Task: estimate the PBEsol result for MgZrSb₂(112̄0) surface (R3̄m) (6.0 Å film).
Answer: electron work function 4.5 eV

Q: What does WC give for TiPdSi(110) surface (F4̄3m) (10.3 Å film)?
A: The IP is 3.9 eV.

Task: estimate the PBEsol result for W₆C₅(010) surface (C2/m) (13.7 Å film).
Answer: specific surface energy 3.1 J/m2

Q: What does PBE give for Ga substituting for Si (site 2 of 7) in Ge3Si7 (Cm) (1 in 21) (remark: doubtful: it includes the strain energy of another functional's geometry)?
A: The substitution energy is 0.3 eV.

Q: What does PBEsol give for Au₃CuSn₄ (C2/m)?
A: The a is 13.08 Å, the cell length b is 4.305 Å, the lattice constant c is 7.386 Å, the density is 10.91 g/cc, the avg. NN distance rNN is 2.716 Å and the angle between the a and c axes of the conventional cell is 124.3 °.

Q: What does AM05 give for a phosphorus dopant on a boron site in orthorhombic CrB (1 in 12) (remark: doubtful: it includes the strain energy of another functional's geometry)?
A: The substitution energy is 1.4 eV.

Q: What does PBE give for a (112̄0)-oriented slab of YAlO₃ (about 8 Å thick (on the ordered crystal's own axes))?
A: The EA is 2.4 eV.

Task: estimate the PBE result for WPt (P4/mmm).
Answer: density of states N(E) averaged over approximately EF ± 0.4 eV 0.766 states/eV per atom

In the lab, PbI2 (P63mc) shows an optical gap of 2.58 eV (nanostructure, 3 layers, 3 nm, 4 K, exciton photoluminescence peak wavelength).
Task: estimate the r2SCAN+rVV10 result for a freestanding sheet of 4H-PbI₂ (2 layers).
Answer: calculated Eg (direct) 2.863 eV

As measured, LiIr (P-6m2) has a = 2.65, c = 4.399 Å (hexagonal, isostructural to LiRh (P-6m2), powder XRD).
Task: estimate the PBEsol result for LiIr (P-6m2).
Answer: a 2.638 Å and lattice constant c 4.363 Å

When undoped ZrTiO4 (alloy, Pbcn) is measured, the band gap is 3.65 eV (diffuse reflectance at room temperature).
Q: What does optB86b-vdW give for a neutral vacancy on the titanium sublattice in ZrTiO₄ (Pmc2₁) (24-atom cell)?
A: The calculated largest spacing between adjacent energy levels near the Fermi level is 2.297 eV and the calculated gap between the highest occupied and lowest unoccupied levels is 0.603 eV.

Q: What does r2SCAN give for In₄GaAs₂Sb₃(112̄0) surface (R3m) (4.4 Å film)?
A: The IP is 5.1 eV.

Q: What does r2SCAN give for Ag substituting for Mg in Mg2Sc (P63/mmc) (1 in 16)?
A: The a is 3.224 Å, the lattice constant c is 15.51 Å, the average distance from the dopant site to its 12 nearest neighbors is 3.170 Å and the ΔV/V (per-atom volumes) is -1.735 %.

Task: estimate the PBEsol result for C40 TaSi₂(0001) surface (6.6 Å film) (remark: doubtful: it includes the strain energy of another functional's geometry).
Answer: specific surface energy 2.7 J/m2

Task: estimate the PBE+D3(BJ) result for a sheet of HfTeS2 (P21/m) (2 layers).
Answer: electron work function 4.6 eV

Task: estimate the PET-OMat-S+D3(BJ) (machine-learned potential) result for a bismuth dopant on a magnesium site in KMgAs (P4/nmm) (1 in 8).
Answer: substitution energy 2.5 eV

Q: What does r2SCAN give for a niobium dopant on a tungsten site in HfTiW₄ (F4̄3m) (25% Nb)?
A: The density of states N(E) averaged over approximately EF ± 0.4 eV is 0.602 states/eV per atom.

Q: What does MEAM (force field) give for NiPt(112̄0) surface (P6̄m2) (5.4 Å film)?
A: The specific surface energy is 2.0 J/m2.

Task: estimate the PBE result for an yttrium dopant on a hafnium site in monoclinic HfO₂ (P2₁/c) (12.5% Y).
Answer: a 5.248 Å, cell length b 5.233 Å, lattice constant c 5.373 Å, average distance from the dopant site to its 7 nearest neighbors 2.286 Å and ΔV/V (per-atom volumes) 2.409 %

Q: What does PBE give for a (112̄0)-oriented slab of CoCu (about 7 Å thick, with Ru for the outermost Co)?
A: The net spin moment is 0.8 Bohr magnetons per atom.

Q: What does revPBE give for L12 Ni₃Pt (Pm3̄m)?
A: The density of states N(E) averaged over approximately EF ± 0.2 eV is 1.587 states/eV per atom, the mean magnitude of the group velocity on the Fermi surface is 2.571 10⁵ m/s, the spin polarization near EF is -69.43 % and the largest single-site spin moment (m_max) is 0.769 μB.

Q: What does LDA give for wurtzite SiGe(101̄0) surface (6.8 Å film, hydrogen-capped)?
A: The IP is 4.6 eV.

Q: What does LDA give for a freestanding sheet of MgSnI₄Br₂ (remark: doubtful: it includes the strain energy of another functional's geometry)?
A: The mixing energy relative to isostructural MgSnBr₆ and MgSnI₆ sheets is 2.993 meV/atom.

Q: What does PBE0@PBE give for Na₂CdSnSe₄(010) surface (C2/m) (8.0 Å film)?
A: The EA is 3.3 eV.

Q: What does PBEsol give for SnGePAs (Cm)?
A: The density of states N(E) averaged over approximately EF ± 0.4 eV is 0.282 states/eV per atom.

Q: What does r2SCAN give for W₂MoSi₆ (C222)?
A: The calculated gap between the highest occupied and lowest unoccupied levels is 0.018 eV.

Q: What does HSE06 give for a (001)-oriented slab of HfTiO₄ (about 7 Å thick (on the ordered crystal's own axes))?
A: The calculated Eg (direct) is 5.042 eV.

Measurements on TaC (Fm-3m) find a work function of 3.93 eV (298 K).
Q: What does PBE give for the (11-20) surface of WC-type TaC (P-6m2) (7.6 Å film)?
A: The electron work function is 4.0 eV.

Task: estimate the vdW-DF result for a neutral vacancy on the cobalt sublattice in CoNiSi₄ (P4/mmm) (24-atom cell).
Answer: density of states N(E) averaged over approximately EF ± 0.4 eV 0.235 states/eV per atom

Q: What does PET-OMAD-S+D3(BJ) (machine-learned potential) give for Cs₂HfS₃(010) surface (P2₁/m) (7.7 Å film)?
A: The specific surface energy is 0.4 J/m2.

Experimentally, ZrN (Fm-3m) has a = 4.575 Å and a density of 7.3 g/cm³ (cubic, 293 K).
Q: What does PBE give for cubic ZrN?
A: The a is 4.594 Å, the density is 7.208 g/cc, the avg. NN distance rNN is 2.297 Å and the shortest interatomic distance is 2.297 Å.

Task: estimate the PBE+D3(BJ) result for a freestanding sheet of W₃S₄Se₂ (Cm) (2 layers).
Answer: calculated Eg (direct) 1.455 eV